Simulation summary

VZrCN (P3m1)
functional: PBEsol
DOS near E_F (about ±0.4 eV): 0.671 states/eV per atom
electron spin polarization in an energy window around E_F: -1.59 %
maximum local spin moment: 0.162 Bohr magnetons

SnSi7Ge3C5 (Cm, No. 8)
functional: RPBE
DOS near E_F (about ±0.4 eV): 0.137 states/eV per atom

ZrGa3 (I4/mmm, No. 139), point defect Ta(Zr), 1 out of 9
functional: PBEsol
lattice parameter a: 3.854 angstrom
unit-cell edge length c: 9.014 angstrom
average distance from the dopant site to its 12 nearest neighbors: 2.865 angstrom
relative change in mean atomic volume: -0.999 %

MgHgS2 (R3m), N substituting for S (next to 1 Hg and 3 Mg), under +1.5% of biaxial strain in the (0001) plane ({111} on the underlying cubic axes), 7.14% N
functional: AM05
calculated maximum bandgap in the neighbourhood of the Fermi energy: 0.925 eV
calculated energy gap between occupied and unoccupied states: 0.000 eV

TiNbCo4 (F-43m), neutral Co-on-Nb antisite, 24-atom cell
functional: PBEsol
DOS near E_F (about ±0.4 eV): 1.470 states/eV per atom
electron spin polarization in an energy window around E_F: -15.99 %
maximum local spin moment: 1.180 Bohr magnetons

barium hydride chloride, (100)-oriented slab, thickness ≈ 9 Å, Pb substituted for the outermost Ba
functional: HSE06@PBE
calculated min. direct gap: 3.045 eV

InGaNAs, (11-20)-oriented slab, approximately 7 Å thick, indexed in the unit cell of the ordered structure
functional: PBE
ionisation energy: 4.59 eV

ordered Sn0.25Si0.25Ge0.5 (P3m1, No. 156), point defect Bi(Sn), 1 out of 9
functional: PET-OMAD-S (machine-learned potential)
ΔE_sub: 0.77 eV

CdZn3O4 (Cm), (010) surface, 5.0 Å film
functional: PBE0@PBE
calculated min. direct gap: 3.638 eV
measured: CdZn3O4 (alloy, P63mc): band gap 2.46 eV (film, near-band-edge luminescence)

CuZnAl4 (I422, No. 97)
functional: AM05
mean atomic volume: 15.1 Å³ per atom

TiMoS2Se2 (P3m1, No. 156), point defect Ti(Mo)^×, pure-element reservoirs, 24-atom supercell
functional: PBE+D3(BJ)
formation energy: -0.40 eV

(100) gallium bismuthide surface (P4/nmm, No. 129), d_slab = 4.7 Å
functional: MS2
work function φ: 4.14 eV

ordered Cd0.5Zn0.5Te, (110)-oriented slab, slab thickness of about 9 Å
functional: PBEsol
ionisation energy: 5.26 eV

SnCu, (10-10)-oriented slab, thickness ≈ 7 Å, Au substituted for the outermost Sn
functional: optB88-vdW
work function φ: 5.27 eV

HfZrS2Se2 (Cm)
functional: r2SCAN+D3(BJ)
formation energy per atom: -1.72 eV atom⁻¹

NiSi, (001) film, about 14 Å thick, with Pt for the outermost Ni
functional: PBEsol
nearest-neighbor distance averaged over all atoms: 2.276 angstrom
geometric thickness (center to center of the outermost atoms): 13.00 angstrom
minimum distance d_min from a substitution site to any atom in the rest of the slab: 2.386 angstrom

Cu3TaTe2Se2 (Cmm2)
functional: PBEsol
average bond length from Se to its 4 closest atoms: 2.439 angstrom

ordered Ga0.5Al0.5P0.5As0.5 (Pmm2, No. 25), point defect Zn(Al), 25% Zn-doped
functional: LDA
calculated maximum bandgap in the neighbourhood of the Fermi energy: 0.911 eV
calculated energy gap between occupied and unoccupied states: 0.000 eV

CaCd2P2 (P-3m1), Al substituting for Cd, 1 in 12
functional: PBEsol
lattice parameter a: 4.269 angstrom
unit-cell edge length c: 6.851 angstrom
average distance from the dopant site to its 7 nearest neighbors: 2.742 angstrom
relative change in mean atomic volume: -0.264 %

gamma-gallium selenide
functional: r2SCAN+D3(BJ)
lattice parameter a: 3.754 angstrom
unit-cell edge length c: 24.08 angstrom
density ρ: 5.041 g/cm³
nearest-neighbor distance averaged over all atoms: 2.443 angstrom
mean layer spacing: 8.028 angstrom
measured: a = 3.75, c = 24 Å (3-layer polytype); GaSe (hexagonal): density 5.03 g/cm³ (300 K)

HfO2, (100) film, about 10 Å thick
functional: PBE
E_vac − E_CBM: 3.51 eV

Ta3CN2 (Pmm2, No. 25), point defect C(N)^× (site 3 of 3), pure-element reservoirs, 24-atom supercell
functional: r2SCAN
formation energy: 2.37 eV

yttrium disilicate, (110)-oriented slab, thickness ≈ 11 Å, Se substituted for the outermost O
functional: WC
ionisation energy: 6.46 eV

(110) SrCaSbI surface (P4/mmm, No. 123), d_slab = 16.5 Å
functional: PBE+D3(BJ)
ionisation energy: 3.41 eV

CaBe2As2 (P-3m1, No. 164)
functional: r2SCAN
lattice parameter a: 3.879 angstrom
unit-cell edge length c: 6.799 angstrom
density ρ: 3.898 g/cm³
nearest-neighbor distance averaged over all atoms: 2.452 angstrom
shortest nearest-neighbor distance: 2.329 angstrom
measured: a = 3.876 Å (Guinier powder X-ray diffraction)

W3SiGe5 (Fmm2, No. 42)
functional: PBE
DOS near E_F (about ±0.2 eV): 0.251 states/eV per atom

Bi2Sb2SeTeS4, sheet
functional: r2SCAN+D3(BJ)
remark: doubtful: it includes the strain energy of another functional's geometry
alloy formation energy referenced to the corresponding Bi2Sb2SeTe5 and Bi2Sb2SeS5 sheets: -8.922 meV per atom

W2MoS5Se (Cm, No. 8), nanosheet, layer count 1
functional: PBE+D3(BJ)
calculated min. direct gap: 1.794 eV

GaS (P-6m2), sheet, 2 layers
functional: r2SCAN+D3(BJ)
directionally averaged hole effective mass (harmonic mean): 4.846 m_0

(11-20) wurtzite magnesium oxide surface, d_slab = 6.6 Å
functional: HSE06
ionisation energy: 6.71 eV
measured: MgO (Fm-3m): ionisation energy 6.7 eV (MIES)

MnB2 (P6/mmm)
functional: LDA
remark: not the ground state
DOS near E_F (about ±0.4 eV): 0.418 states/eV per atom
electron spin polarization in an energy window around E_F: -3.90 %
maximum local spin moment: 1.654 Bohr magnetons
measured: ordered moment 2.6 μB (for Mn, by neutron diffraction)

(11-20) ScZn2Te3H surface (P-6m2, No. 187), d_slab = 3.9 Å
functional: PBEsol
slab thickness d between the centres of the outermost atoms: 2.867 angstrom
shortest nearest-neighbor distance: 2.002 angstrom